Calculated properties

crystal & space group & case & method & remark & result & lab value \\
\hline
SnPb$_4$Se$_2$Te$_3$ & Imm2 & - & MACE-MPA-0 (machine-learned potential) & without LO-TO splitting & highest zone-center phonon frequency 145 cm⁻¹ & - \\
SnTa$_2$O$_6$ & C2/m & - & MACE-MPA-0 (machine-learned potential) & - & volume 15.0 Å³ per atom & SnTa2O6 (Cc): volume = 12.85 Å³/atom (diffraction) \\
MgNa$_2$H$_4$Se$_2$O$_{10}$ & P$\bar{1}$ & Cd$_{Na}$, 1 in 4 & r²SCAN & - & lattice constant a 5.580 Å; lattice constant b 5.841 Å; lattice constant c 7.304 Å; mean distance from the doped site to its 11 nearest neighbours 2.659 Å; change in volume per atom 0.568 % & - \\
Zn$_2$Ti Laves phase & - & - & r²SCAN & - & density of states within about 0.4 eV of the Fermi level 0.436 states/eV per atom; spin polarisation near the Fermi level -6.00 %; largest spin moment on one atom 1.215 μB & - \\
NaHClBr & Cm & S$_{Br}$, 1 in 9 & PBEsol & - & net spin moment of the cell 1.002 μB; largest spin moment on one atom 0.438 μB & - \\
InAgSe$_2$ & R$\bar{3}$m & P$_{In}$, 1 in 7 & TM & doubtful: it includes the strain energy of another functional's geometry & substitution energy 1.61 eV & - \\
Al$_5$RuTi & P4/mmm & neutral Ru$_{Al}$ (11-fold site), 28-atom cell & r²SCAN & - & mean outward shift of the defect site's first shell of neighbours -0.025 Å; largest shift of a host atom 0.140 Å & - \\
PdCaO$_3$ & Cmcm & - & SG4 & - & hole mass (harmonic mean over directions) 2.147 m_e; shear modulus (Hill average) 76.69 GPa; Young's modulus (Hill average) 197.6 GPa; Poisson's ratio (Hill average) 0.288; longitudinal speed of sound in a polycrystal 6.657 km/s; transverse speed of sound in a polycrystal 3.630 km/s & - \\
Cr2B & - & (010) film, about 7 Å thick & LDA & - & work function 4.31 eV & - \\
AlB2-type ScB$_2$ & - & Ga$_{B}$, 1 in 16 & LDA & - & density of states within about 0.4 eV of the Fermi level 0.321 states/eV per atom & - \\
CrV$_5$C$_4$ & Cm & - & r²SCAN & - & formation energy -0.52 eV per atom & - \\
WNb(111) surface & Fd$\bar{3}$m & 11.1 Å film & HISS & doubtful: it includes the strain energy of another functional's geometry & surface energy 3.44 J/m² & - \\
Fe$_8$N & - & (101)-oriented slab, about 8 Å thick & PBEsol+DMFT & - & largest lasting moment of a d shell in the paramagnet 2.647 μB; largest instantaneous moment of a d shell 2.831 μB & - \\
Bi$_2$Ni$_3$Te$_2$ & - & (001)-oriented slab, about 12 Å thick (on the ordered crystal's own axes), with As for the outermost Bi & PBEsol & - & density of states within about 0.2 eV of the Fermi level 0.642 states/eV per atom & - \\
Mo$_8$W(101) surface & I4/mmm & 8.9 Å film & HISS & - & computed band gap 0.00 eV & - \\
D022 VPd3 & I4/mmm & Fe substituting for V, 1 in 8 & HSEsol & doubtful: the cell isn't fully relaxed & density of states within about 0.4 eV of the Fermi level 0.460 states/eV per atom; spin polarisation near the Fermi level 8.67 %; net spin moment of the cell 14.4 μB; largest spin moment on one atom 3.761 μB & - \\
RuCu$_7$V & Imm2 & - & HSE03 & doubtful: it includes the strain energy of another functional's geometry & energy of mixing from VRu8 and VCu8 in the I4/mmm structure 66.43 meV/atom & - \\
Mg$_2$SeTe & R3m & Bi$_{Se}$, 1 in 16 & r²SCAN+rVV10 & doubtful: it includes the strain energy of another functional's geometry & substitution energy 3.48 eV & - \\
rocksalt ZrC & Fm$\bar{3}$m & Sc$_{Zr}$, 1 in 16 & rev-vdW-DF2 & - & density of states within about 0.4 eV of the Fermi level 0.175 states/eV per atom & - \\
Cu$_5$Pt$_4$Ge & P$\bar{1}$ & - & PBEsol & - & lowest optical phonon at the zone centre (negative if imaginary) 70.79 cm⁻¹ & - \\
NbS2H & R3m & - & LDA & without LO-TO splitting & highest zone-center phonon frequency 1521 cm⁻¹ & - \\
Mo$_7$TaN$_8$ & Cm & C$_{N}$ (site 5 of 6), 1 in 16 & PBEsol & - & substitution energy 1.09 eV & - \\
InCdRbCl$_6$(11$\bar{2}$0) surface & P312 & 10.0 Å film & N12 & - & ionization potential 7.18 eV & - \\
Ta$_3$Ti$_2$Ge$_3$ & P6$_3$/mcm & neutral V$_{Ti}$, 32-atom cell, from the pure elements & HSE06 & doubtful: it includes the strain energy of another functional's geometry & formation energy 2.17 eV & - \\
Zn7Al & Fm-3m & neutral Al vacancy, 32-atom cell, Al-rich & LDA & doubtful: it includes the strain energy of another functional's geometry & formation energy 0.79 eV & - \\
CaRhBi2 & P4/nmm & (100) surface, 9.0 Å film & LDA & doubtful: it includes the strain energy of another functional's geometry & surface energy 0.70 J/m² & - \\
BiSnIn$_3$(100) surface & C2/m & 11.4 Å film & r²SCAN & - & density of states within about 0.2 eV of the Fermi level 0.389 states/eV per atom & - \\
titanite-type CaGe2O5 & C2/c & V substituting for Ca, 1 in 4 & vdW-DF2 & doubtful: it includes the strain energy of another functional's geometry & substitution energy 4.17 eV & - \\
TiZr2N & C2/m & - & PBEsol & - & volume 16.4 Å³ per atom & - \\
IrRbTe$_2$(11$\bar{2}$0) surface & R$\bar{3}$m & 10.3 Å film & WC & - & ionization potential 3.31 eV & - \\
TaHf$_2$S$_4$Te$_2$ & P3m1 & Sb$_{Te}$ (next to 3 Ta), 1 in 8 & r²SCAN+D3(BJ) & - & lattice constant a 3.636 Å; lattice constant c 18.73 Å; mean distance from the doped site to its 3 nearest neighbours 2.851 Å; change in volume per atom -0.128 % & - \\
Sc$_3$Te$_2$Se$_2$(001) surface & C2/m & 13.6 Å film & HSE06 & - & computed band gap 0.00 eV & - \\